Experimentally, B4C (R-3m) has a shear modulus of 190 GPa (300 K), a Young's modulus of 450 GPa (rhombohedral, 293 K) and a Poisson's ratio of 0.173 (rhombohedral boron carbide, ceramic, 300 K, resonant ultrasound spectroscopy). B3LYP gives rhombohedral B4C in R-3m an isotropic shear modulus of 198 GPa, an isotropic Young's modulus of 460 GPa, an isotropic Poisson's ratio of 0.165, an elastic constant C11 of 523 GPa, an elastic constant C12 of 97.5 GPa and an elastic constant C13 of 67.1 GPa.
Measurements on HoVO4 (I41/amd) find a C11 of 246.4 GPa. revPBE predicts that zircon-type holmium orthovanadate has an isotropic shear modulus of 48.7 GPa, an isotropic Young's modulus of 129 GPa, an isotropic Poisson's ratio of 0.322, an elastic constant C11 of 213 GPa, an elastic constant C12 of 41.3 GPa and an elastic constant C13 of 79.5 GPa.